DFT results

r2SCAN+rVV10 run on Ca2Pd2Bi [Immm] finished: net magnetization = 0.00 μB per atom
r2SCAN run on potassium trichlorocuprate(I) [Pnma, no. 62] finished: net magnetization = 0.00 μB per atom
r2SCAN run on Nb3CP [Cmcm] finished: net magnetization = 0.00 μB per atom
r2SCAN run on lead magnesium tungstate [Fm-3m, no. 225] finished: net magnetization = 0.00 μB per atom
r2SCAN run on CoGe3Lu8O20 [P1, no. 1] finished: net magnetization = 0.00 μB per atom
r2SCAN run on Al2Mn3Th [Cmmm, no. 65] finished: net magnetization = 0.57 μB per atom
r2SCAN+U run on Li16Mn7NbO48Te8 [P1, no. 1] finished: net magnetization = 0.28 μB per atom
r2SCAN run on Ca2Eu2In2N [I41/amd, no. 141] (remark: the magnetic order is undecided) finished: net magnetization = 0.00 μB per atom
r2SCAN run on VNiAs [Pnma] finished: net magnetization = 0.00 μB per atom
r2SCAN run on AsFe4Ni15 [P4/mmm, no. 123] (remark: the magnetic order is undecided) finished: net magnetization = 1.13 μB per atom
r2SCAN+rVV10 run on merenskyite (palladium ditelluride) finished: net magnetization = 0.00 μB per atom
r2SCAN run on Np2Ru3Ge [R-3m] finished: net magnetization = 1.03 μB per atom
HSEsol run on double perovskite AgAlBr6Cs2 [Fm-3m, no. 225] finished: net magnetization = 0.00 μB per atom
BEEF-vdW run on GdPt [Pnma, no. 62] (remark: the magnetic order is undecided) finished: net magnetization = 3.56 μB per atom [experiment: net moment 3.35 μB/atom (at 4.2 K, from the spontaneous magnetisation)]
r2SCAN run on KBaIr [P-3m1] finished: net magnetization = 0.00 μB per atom
r2SCAN run on Al5Sb3Te3 [Cm, no. 8] finished: net magnetization = 0.00 μB per atom